Simulation summary

Crystal, Symmetry, System, Functional, Remark, Result, experiment
C3 Fe17 Sc2, R-3m, -, PBEsol, -, density of states within about 0.4 eV of the Fermi level 1.064 states/eV per atom; spin polarisation near the Fermi level -6.08 %; largest spin moment on one atom 2.323 μB, -
C8 Ge1 Si7, P3m1, -, LDA, -, static dielectric constant 10.4, -
Mo1 S8 W3, Pmm2, (010) in-plane biaxial strain of -0.5%, GFN1-xTB (tight binding), -, "hole mass (harmonic mean over directions) 0.767 m_e; energy relative to the unstrained cell 0.601 meV/atom; mean in-plane stress, positive in tension -1.143 GPa", -
I6 Na1 Rb1 Sn2, P4/mmm, -, PBE, -, volume 49.0 Å³/atom, -
defect chalcopyrite cadmium gallium selenide, -, (001) in-plane biaxial strain of -1%, rSCAN, -, mean electron effective mass 0.16 m_e, "unstrained CdGa2Se4 (I-4): electron mass = 0.14 m_e (single crystal, 13 K, analysis of measured exciton spectra)"
O6 Ti3 V1, R3, "uniaxial ε_[11-20] = +2.25%, ε_⊥ = 0", PBEsol, -, net magnetic moment 0.10 μB/atom, -
C1 Si9, R3m, -, PET-OMat-S (machine-learned potential), -, shear modulus (Hill average) 59.06 GPa; Young's modulus (Hill average) 146.3 GPa; elastic constant C11 163.3 GPa; elastic constant C12 52.22 GPa; elastic constant C13 49.55 GPa; elastic constant C33 213.8 GPa, -
S2 Se2 Sn1 Ta1, -, two-dimensional (2D) nanosheet, PBE, -, density of states within about 0.2 eV of the Fermi level 0.368 states/eV per atom, -
Al1 Ga3 In2 N6, Cm, uniaxial strain ε = +0.5% along [100], LDA, -, "hole mass (harmonic mean over directions) 0.384 m_e; energy relative to the unstrained cell 0.227 meV/atom; uniaxial stress, positive in tension 1.181 GPa", -
Ga6 Nb1 V1, C2/m, -, PBE, -, volume 15.6 Å³/atom, -
Sc3AlN4, Pmmm, +1.5% biaxial strain in the (100) plane, AM05, -, lowest optical phonon at the zone centre (negative if imaginary) -89.00 cm⁻¹, -
Co2 Cu1, P-3m1, (0001) in-plane biaxial strain of +1%, PBEsol, doubtful, energy relative to the unstrained cell 2.728 meV/atom, -
diamond (carbon), -, "biaxially strained by +1% in the (111) plane, cell otherwise fixed", PET-OMat-S (machine-learned potential), -, "energy relative to the unstrained cell 4.173 meV/atom; mean in-plane stress, positive in tension 11.50 GPa", -
Be5 O6 Zn1, Cm, -, PBE, -, formation energy -2.47 eV/atom, -
Fe4 Lu1 P12, Im-3, -, r²SCAN, doubtful: it includes the strain energy of another functional's geometry, formation energy -0.51 eV/atom, -
Pb1 S1 Se1 Zn1, P3m1, P = 1.5 GPa, HSE06@PBE, -, calculated smallest direct gap 2.026 eV, -
α-FeSO4, Cmcm, +2.4% uniaxial strain along [100], HSE03, -, largest spin moment on one atom 3.722 μB, "unstrained FeSO4 (CrVO4 type, Cmcm): ordered moment = 4.1 μB (for Fe)"
Ni2AuSn, P42/mmc, -, PBE, -, volume 15.0 Å³/atom, -
Ge6 Si1 Sn1, P3m1, -, PBE, -, density of states within about 0.2 eV of the Fermi level 0.057 states/eV per atom, -
GaB2N2P, P3m1, -, PBEsol, -, elastic constant C13 83.65 GPa; elastic constant C33 530.1 GPa; elastic constant C44 131.0 GPa; Poisson's ratio (Hill average) 0.253; Vickers hardness (empirical estimate) 18.71 GPa; longitudinal speed of sound in a polycrystal 9.328 km/s, -
cubic pyrochlore cadmium pyroniobate, -, -, HSE06@PBE, -, calculated smallest direct gap 4.066 eV, -
HfZr4Se10, R-3m, -, MACE-MPA-0 (machine-learned potential), -, volume 23.7 Å³/atom, -
BaSnPb2O6, P4/mmm, -, PBEsol, doubtful, density of states within about 0.2 eV of the Fermi level 0.119 states/eV per atom, -
Bi1 Ge1 Sb1 Se4, Cm, -, rev-vdW-DF2, -, density 6.400 g/cm³; mean distance to the nearest neighbour 2.787 Å; lattice constant a 26.20 Å; lattice constant b 4.063 Å; lattice constant c 7.040 Å; β of the conventional cell 95.06 °, -
A15 V3Pb, -, uniaxial strain ε = -0.8% along [111], LDA, -, "density of states within about 0.2 eV of the Fermi level 1.322 states/eV per atom; energy relative to the unstrained cell 0.116 meV/atom; uniaxial stress, positive in tension -0.471 GPa", -
Au1 O2 P1, R-3m, -, PW91, -, volume 13.6 Å³/atom, -
cubic zirconia, -, -, PBE, without LO-TO splitting, highest zone-center phonon frequency 546 cm-1, "ZrO2 (monoclinic, P21/c): highest zone-centre phonon = 757 cm⁻¹ (highest Raman-active mode, Raman spectroscopy)"
Ga1 N4 Sc1 Y2, R3m, -, PET-OMat-S+D3(BJ) (machine-learned potential), -, volume 12.3 Å³/atom, -
Co1 Ni3 Si4, Pmc21, (001) in-plane biaxial strain of +0.8%, PBE, -, volume 12.2 Å³/atom, -
Al1 As1 Mn2, P21, -, PBE, -, lattice constant a 4.712 Å; lattice constant b 4.729 Å; lattice constant c 4.811 Å; density 6.571 g/cm³; mean distance to the nearest neighbour 2.398 Å; β of the conventional cell 93.13 °, -
KMnF3, P4/mmm, on the lattice of KFeF3, PBEsol, -, calculated band gap 1.01 eV, -
Al1 N2 Y1, R-3m, -, PET-OMAD-S (machine-learned potential), -, lowest optical phonon at the zone centre (negative if imaginary) 160.4 cm⁻¹, -